DFT results

[GGA-PBEsol] Ni5Cu3In4 in P3m1: formation energy = -0.05 eV atom⁻¹
[GGA-PBE] CsRbHfCl6 in F-43m (remark: without LO-TO splitting): highest optical phonon frequency at Γ = 318 1/cm
[GGA-PBE] trigonal ordered Ta₀.₅Nb₀.₅C in P3m1: formation energy = -0.47 eV atom⁻¹
[GGA-PBEsol] tetragonal BaTi₂HfO₆ in P4/mmm: formation energy = -2.83 eV atom⁻¹
[LAK] SiNb2N3 in P-3m1, -2.4% biaxial strain in the (0001) plane: theoretical band gap = 0.00 eV
[GGA-PBEsol] rhombohedral InGa₂AlSb₄ in R3m: Voigt–Reuss–Hill shear modulus = 26.43 GPa, VRH Young's modulus = 67.25 GPa, elastic stiffness coefficient c11 = 87.46 GPa, elastic stiffness coefficient c12 = 31.50 GPa, elastic stiffness coefficient c13 = 27.08 GPa, elastic stiffness coefficient c33 = 96.42 GPa
[PBE+D3(BJ)] trigonal ordered Bi₂Se₀.₅S₀.₅ in P3̄m1: formation energy = -0.19 eV atom⁻¹
[GGA-PBE] LuZnAlC2 in P-4m2: V/N = 14.2 Å³/atom
[GGA-PBE] orthorhombic IrCo₅ in Amm2, pressurized to 1.5 GPa: a-axis length = 4.087 Å, length of lattice vector b = 2.571 Å, c-axis length = 13.13 Å, ρ_calc = 11.72 g/cm^3, average distance from each atom to its closest neighbor = 2.482 Å, shortest Ir–neighbor distance in the first coordination shell = 2.529 Å
[LAK] tetragonal SrAuMnAs₂ in I4̄m2: magnetization M = 0.83 μB/atom
[SCAN] hexagonal InAsS₂ in P6̄m2: V/N = 22.7 Å³/atom
[GGA-PBEsol] C54 titanium disilicide: V/N = 13.8 Å³/atom [measured: volume 14.14 Å³/atom (diffraction)]
[revTPSS] monoclinic Pt₂Co₂SiGe₃ in Pm: V/N = 14.0 Å³/atom
[r²SCAN] AgAuCuSn in P3m1, -3% biaxial strain in the (0001) plane: a-axis length = 4.095 Å, c-axis length = 5.303 Å, ρ_calc = 10.50 g/cm^3, average distance from each atom to its closest neighbor = 2.615 Å, shortest Ag–neighbor distance in the first coordination shell = 2.609 Å, longest center-to-vertex distance in the Ag coordination polyhedron = 2.808 Å
[LDA] orthorhombic InGaSeTe in Ima2, biaxially strained by -3.6% in the (001) plane: theoretical band gap = 0.27 eV
[optB86b-vdW] orthorhombic Ta₂TiSi₆ in C222 (remark: doubtful: it includes the strain energy of another functional's geometry): formation energy = -0.51 eV atom⁻¹
[GGA-PBEsol] orthorhombic Fe₂PtPd₃Ni₂ in Amm2: a-axis length = 3.663 Å, length of lattice vector b = 7.533 Å, c-axis length = 7.546 Å, ρ_calc = 11.86 g/cm^3, average distance from each atom to its closest neighbor = 2.575 Å, shortest Pd–neighbor distance in the first coordination shell = 2.573 Å
[PET-OMAD-S (machine-learned potential)] rhombohedral In₂O₃ (indium oxide) in R3̄c, at the lattice parameters of Ti₂O₃: lowest optical-branch frequency at the BZ center (negative for an imaginary mode) = 93.22 1/cm
[rSCAN] cubic calcium zirconate, pressurized to 3 GPa: V/N = 13.6 Å³/atom [measured: CaZrO3 (Pm-3m) at ambient pressure: volume 12.99 Å³/atom (diffraction)]
[GGA-PBE] hexagonal FeBC in P6₃mc, biaxially strained by +0.5% in the (112̄0) plane: a-axis length = 2.732 Å, c-axis length = 7.523 Å, ρ_calc = 5.391 g/cm^3, average distance from each atom to its closest neighbor = 1.748 Å, shortest Fe–neighbor distance in the first coordination shell = 2.028 Å, longest center-to-vertex distance in the Fe coordination polyhedron = 2.349 Å
[r²SCAN] orthorhombic Si₂GeO₆ in C222, biaxially strained by +2% in the (010) plane (remark: doubtful): hole effective mass (harmonic mean over directions) = 2.880 m0
[MACE-MPA-0+D3(BJ) (machine-learned potential)] orthorhombic Sb₂SSeI₂ in Pmn2₁, +1.2% [010] uniaxial strain: V/N = 31.1 Å³/atom
[GGA-PBEsol] tetragonal ordered AlP₀.₆As₀.₄ in I4̄m2: bulk elastic modulus = 81 GPa
[r2SCAN+rVV10] tetragonal MgSnO₂ in P4mm: formation energy = -1.97 eV atom⁻¹